DFT results

dicopper oxide (space group Pn-3m), +1.5% (001) biaxial strain; BLYP; average volume per atom 14 Å^3/atom; vs experiment: unstrained Cu2O (Pn-3m): volume = 12.96 Å³/atom (diffraction)
intermetallic CuFe2Sn2 (space group Pmma); GGA-PBE; average volume per atom 16 Å^3/atom
rock-salt germanium(II) sulfide (space group Fm-3m); vdW-DF-C09; average volume per atom 20 Å^3/atom; vs experiment: GeS (Pnma): volume = 20.54 Å³/atom (diffraction)
calcium lanthanum titanium oxide CaLaTi2O6 (space group Fm-3m), under 6 GPa; r²SCAN; average volume per atom 11 Å^3/atom
titanium palladium nickel germanide TiPdNi2Ge4 (space group Pm); LDA; average volume per atom 15 Å^3/atom
indium aluminum antimonide InAl2Sb3 (space group I-4m2); GGA-PBEsol; average volume per atom 31 Å^3/atom
Mo1 S2 Se2 W1 (space group P3m1), -2.4% (0001) biaxial strain; PET-OMat-S+D3(BJ) (machine-learned potential); average volume per atom 18 Å^3/atom
As1 In2 N1 (space group P-4m2), -2% (001) biaxial strain; GGA-PBEsol; average volume per atom 21 Å^3/atom
molybdenum tin sulfide MoSn2S6 (space group R-3); rev-vdW-DF2; average volume per atom 22 Å^3/atom
Hg1 Se1 Te1 Zn1 (space group R3m); RPBE; average volume per atom 31 Å^3/atom
tantalum niobium oxide Ta3NbO10 (space group Amm2), +1% strain applied along the [100] axis; CHGNet 0.3.0 (machine-learned potential); average volume per atom 18 Å^3/atom
intermetallic Zr2Ta (space group P3m1); LDA; average volume per atom 20 Å^3/atom
Ge2 Si6 Ti2 V1 Zr1 (space group C2); GGA-PBEsol; average volume per atom 14 Å^3/atom
lithium carbide Li2C3 (space group C2/m); GGA-PBE; average volume per atom 10 Å^3/atom
As1 Cl2 K1 Sr2 (space group P-6m2); MACE-MPA-0 (machine-learned potential); average volume per atom 32 Å^3/atom
MgZn5O6 (space group Cm); rigid-ion Morse (force field); average volume per atom 12 Å^3/atom
D019 Ti3Ga (space group P63/mmc), +1.5% uniaxial strain along [11-20]; PET-MAD-S 1.6+D3(BJ) (machine-learned potential); average volume per atom 16 Å^3/atom; vs experiment: unstrained Ti3Ga (P63/mmc): volume = 16.54 Å³/atom (diffraction)
Ge1 O6 Si1 Zr1 (space group P2); SevenNet-l3i5 (machine-learned potential); average volume per atom 19 Å^3/atom
Al2 As2 In1 Sb1 (space group Imm2); LDA; average volume per atom 26 Å^3/atom
Cd5 S2 Se3 (space group C2/m); MACE-MPA-0 (machine-learned potential); average volume per atom 23 Å^3/atom
β-molybdenum monoboride (space group Cmcm); PET-OMAD-S (machine-learned potential); average volume per atom 10 Å^3/atom; vs experiment: MoB (I41/amd): volume = 10.23 Å³/atom (diffraction)
Al1 As2 Ga2 Sb1 (space group Cm), -0.75% strain applied along the [001] axis; PET-OMAD-S+D3(BJ) (machine-learned potential); average volume per atom 24 Å^3/atom
copper tin oxide CuSnO2 (space group Imma), +2% (100) biaxial strain; GGA-PBEsol; average volume per atom 17 Å^3/atom
Al1 As3 In4 Sb2 (space group R3m); GGA-PBE; average volume per atom 31 Å^3/atom